DFT results

We ran r²SCAN+rVV10 on B2SO6 in P21/c and found that its modulus of elasticity in shear is 26 GPa and its tensile modulus is 64 GPa. When La4Ti3O12 in P21/c is calculated with r2SCAN, the volume per atom is 13 Å3/atom. Experiment gives La4Ti3O12 (R-3) a volume of 12.33 Å³/atom (diffraction). We ran r2SCAN on HfTaC2 in Fd-3m and found that its magnetic moment is 0.0 μB per atom. We ran r²SCAN+D4 on Ti2GeTe2 in P-3c1 and found that its ρ_calc is 5.88 g cm⁻³, its E_hull (compound itself excluded from the hull) is 54 meV per atom and its electronic density of states at the Fermi level N(E_F) is 0.34 per eV per atom. When the (01-12) facet of LuAg4Sc3S8 in R3m is calculated with r2SCAN, the surface energy is 0.5 J/m2. When the (10-10) surface of BaSi2O5 in P3121 is calculated with r2SCAN, the surface energy is 0.6 J/m2. We ran r2SCAN on La5Ge3 in C2/m (remark: the magnetic order is undecided) and found that its largest atomic magnetic moment is 0.10 μB, its magnetization is 0.00 T and its Fermi-level spin polarization magnitude is 0.00 %. We ran HSE06+D3 on BaLaAsO in P21/c and found that its E_f is -2.3 eV per atom.